First-principles data

## orthorhombic ordered Cd0.5Hg0.5S (space group Pmn21)
DFT-PBE results
remark: doubtful: it includes the strain energy of another functional's geometry
E_form: -0.41 eV atom⁻¹

## orthorhombic Hf2SiGeO8 (space group Cmmm), superlattice with 1/1 periodicity
DFT-PBEsol results
E_form: -2.86 eV atom⁻¹

## rhombohedral AlScBi2O6 (space group R3), superlattice with 1/1 periodicity
DFT-PBEsol results
E_form: -2.33 eV atom⁻¹

## trigonal Nb5TaC3N3 (space group P31m), superlattice with 1/1 periodicity
rSCAN results
remark: doubtful: it includes the strain energy of another functional's geometry
E_form: -1.01 eV atom⁻¹

## Bi2Se2Te, free-standing 2D crystal
PBE+D3(BJ) results
E_form: -0.23 eV atom⁻¹

## orthorhombic Zn2NiPt (space group Pmmm)
DFT-PBE results
E_form: -0.40 eV atom⁻¹

## trigonal NiCuRu4 (space group P-3m1), superlattice with 2/2 periodicity
DFT-PBEsol results
E_form: 0.18 eV atom⁻¹

## tetragonal NbTaSrLi2O7 (space group I4mm), superlattice with 1/1 periodicity
MACE-MPA-0+D3(BJ) (machine-learned potential) results
E_form: -2.91 eV atom⁻¹

## Cs4PdPtC4 (space group P-3m1), 1 + 1 superlattice
DFT-r2SCAN results
E_form: -0.16 eV atom⁻¹

## orthorhombic InCuAg2 (space group Pmm2)
MS2 results
remark: doubtful: it includes the strain energy of another functional's geometry
E_form: 0.04 eV atom⁻¹

## monoclinic Sn4CuAgNi2 (space group P2/m)
PW91 results
remark: doubtful: it includes the strain energy of another functional's geometry
E_form: -0.11 eV atom⁻¹

## tetragonal AlCdC2Ni6 (space group P4/mmm), superlattice with 1/1 periodicity
DFT-PBEsol results
E_form: -0.17 eV atom⁻¹

## orthorhombic VTaC2 (space group Imm2)
revTPSS results
remark: doubtful: it includes the strain energy of another functional's geometry
E_form: -0.22 eV atom⁻¹

## rhombohedral silver niobium oxide (AgNbO3) (space group R-3c)
DFT-r2SCAN results
E_form: -2.12 eV atom⁻¹

## hexagonal BiAgBa (space group P63/mmc)
PBE+rVV10L results
E_form: -0.67 eV atom⁻¹

## tetragonal GaInAg2Se4 (space group I-4), superlattice with 1/1 periodicity
DFT-PBE results
remark: doubtful: it includes the strain energy of another functional's geometry
E_form: -0.44 eV atom⁻¹

## cubic ReScCaSrO6 (space group F-43m), superlattice with 1/1 periodicity
DFT-r2SCAN results
remark: doubtful: it includes the strain energy of another functional's geometry
E_form: -2.87 eV atom⁻¹

## Mo4NiPtAg2 (space group Pmm2), 1 + 1 superlattice
MACE-MPA-0 (machine-learned potential) results
E_form: 0.23 eV atom⁻¹

## rhombohedral Bi2Au2PNCl2 (space group R3m), superlattice with 1/1 periodicity
vdW-DF-cx results
remark: doubtful: it includes the strain energy of another functional's geometry
E_form: 0.20 eV atom⁻¹

## tetragonal ordered PbGe0.5Si0.5 (space group P-4m2)
DFT-PBE results
remark: doubtful: it includes the strain energy of another functional's geometry
E_form: 0.36 eV atom⁻¹

## rhombohedral W6MoTa (space group R-3m), superlattice with 1/1 periodicity
DFT-r2SCAN results
E_form: -0.06 eV atom⁻¹

## trigonal Bi2Mg2Ba (space group P-3m1)
DFT (LDA) results
remark: doubtful: it includes the strain energy of another functional's geometry
E_form: -0.68 eV atom⁻¹

## cubic niobium stannide
DFT-r2SCAN results
E_form: -0.22 eV atom⁻¹
experimental value: NbSn0.3333 (alloy, Pm-3n): formation enthalpy -21.59 kJ/mol (298 K, Knudsen effusion mass spectrometry at high temperature)

## hexagonal ordered Hf0.5Zr0.5C (space group P-6m2)
DFT (LDA) results
E_form: -0.82 eV atom⁻¹